crystal	symmetry	system	theory	remark	result	observed
Zn$_8$Ni$_4$Y	C2/m	Ni-site Co, substituted fraction x = 1/8	HSE	-	electronic density of states near the Fermi level (within about 0.4 eV) 0.406 states/eV per atom	-
Al$_2$Ga$_5$P$_7$	R3m	neutral vacant P site (site 3 of 7), 42-atom supercell	DFT-LDA	doubtful	M$_{tot}$ per cell 0.002 Bohr magnetons; maximum atom-resolved spin moment 0.000 Bohr magnetons	-
Au$_2$PtMg$_3$	P4/mmm	(110) facet, 9.0 Å thin film	r2SCAN+SOC	-	work function φ 4.10 eV	-
Au2AsPO8	C2	-	GGA-PBEsol	-	volume per atom 15.0 Å³/atom	-
Al$_3$Ru$_6$TaTi$_2$	P$\bar{3}$m1	neutral vacant Ru site (next to 4 Al, 3 Ta and 1 Ti), 36-atom supercell	vdW-DF-cx	-	electronic density of states near the Fermi level (within about 0.4 eV) 0.650 states/eV per atom	-
ordered LiBa$_{0.5}$Sr$_{0.5}$Sb	P$\bar{3}$m1	-	r2SCAN+D3(BJ)-ATM	-	enthalpy of formation -1.16 eV atom⁻¹	-
In2PAs	Cm	neutral P vacancy (site 2 of 4), 32-atom cell	r²SCAN	-	avg. 1NN radial relaxation around the defect (+ outward, − inward) -0.293 Å; max. displacement of host atoms 0.554 Å	-
ordered ScTe$_{0.5}$Se$_{0.5}$	R$\bar{3}$m	-	DFT-LDA	-	electronic density of states near the Fermi level (within about 0.4 eV) 0.598 states/eV per atom	-
ordered Hg$_{0.2}$Zn$_{0.8}$S$_{0.6}$Te$_{0.4}$	Cm	(010) facet, 4.1 Å thin film	r²SCAN	-	E$_{vac}$ − E$_{VBM}$ 5.87 eV	-
YbCu4Cd	F-43m	-	r²SCAN	-	lattice parameter a 7.131 Å	a = 7.135 Å (powder XRD)
Ru$_3$Sc$_4$Si	P4/mmm	(110) facet, 9.1 Å thin film	GGA-PBEsol	-	work function φ 4.16 eV	-
Mo4Al3	I4/mmm	neutral Mo vacancy (next to 5 Al and 9 Mo), 35-atom cell	r²SCAN	-	electronic density of states near the Fermi level (within about 0.4 eV) 0.460 states/eV per atom	-
PdCo$_7$	P$\bar{6}$m2	neutral interstitial H atom, 24-atom supercell	r²SCAN	-	electronic density of states near the Fermi level (within about 0.4 eV) 0.731 states/eV per atom; spin polarization near E$_F$ -67.57 %; M$_{tot}$ per cell 38.87 Bohr magnetons; maximum atom-resolved spin moment 1.977 Bohr magnetons	-
HfTiN	P3m1	-	PET-OMat-S (machine-learned potential)	-	bulk modulus B$_0$ 161 GPa	-
Al$_2$Ga$_2$NP$_3$	Cm	(010) facet, 5.5 Å thin film	r²SCAN	-	E$_{vac}$ − E$_{VBM}$ 5.50 eV	-
In$_2$S$_3$	P2$_1$/m	-	GGA-PBEsol	-	shortest interatomic distance 2.516 Å	-